First-principles data

tetragonal NaInClBr (space group P4mm)
functional: MACE-MPA-0 (machine-learned potential)
enthalpy of formation: -1.3 eV/atom

hexagonal InB<sub>3</sub>N<sub>4</sub> (space group P-6m2)
functional: PBE+D3(BJ)
enthalpy of formation: 0.9 eV/atom

vulcanite CuTe
functional: MACE-MPA-0 (machine-learned potential)
remark: doubtful: it includes the strain energy of another functional's geometry
enthalpy of formation: -0.1 eV/atom
lab value: formation enthalpy -23.5 kJ/mol (give or take 0.016, at 298 K, from the electromotive force of cells)

GaAl5PAs5 (space group Cm)
functional: MACE-MPA-0 (machine-learned potential)
enthalpy of formation: -0.5 eV/atom

hexagonal NbSiC<sub>2</sub> (space group P6<sub>3</sub>mc)
functional: r2SCAN meta-GGA
remark: doubtful: it includes the strain energy of another functional's geometry
enthalpy of formation: 0.0 eV/atom

Cr3Ga (space group Pm-3n)
functional: DFT (PBEsol)
enthalpy of formation: -0.1 eV/atom
lab value: formation enthalpy -47.1 kJ/mol (give or take 0.019, by high-temperature direct synthesis calorimetry)

orthorhombic MgSiO<sub>3</sub> (space group Ibam)
functional: DFT (PBE)
enthalpy of formation: -2.8 eV/atom
lab value: MgSiO3 (enstatite, Pbca): formation enthalpy -1545.6 kJ/mol (298 K, assessed for consistency with phase equilibria)

monoclinic GaAl<sub>2</sub>Sb<sub>3</sub> (space group Cc)
functional: DFT (PBE)
remark: doubtful: it includes the strain energy of another functional's geometry
enthalpy of formation: -0.2 eV/atom

trigonal AgInBr<sub>4</sub> (space group P3m1)
functional: PBE+D3(BJ)
enthalpy of formation: -0.6 eV/atom

Li2InScO4 (space group P-3m1)
functional: DFT (PBEsol)
enthalpy of formation: -2.3 eV/atom

trigonal Mn<sub>2</sub>SbBr (space group P3m1)
functional: TPSS
remark: doubtful: it includes the strain energy of another functional's geometry
enthalpy of formation: 0.1 eV/atom

rhombohedral HfTaC (space group R3m)
functional: RPBE
enthalpy of formation: -0.6 eV/atom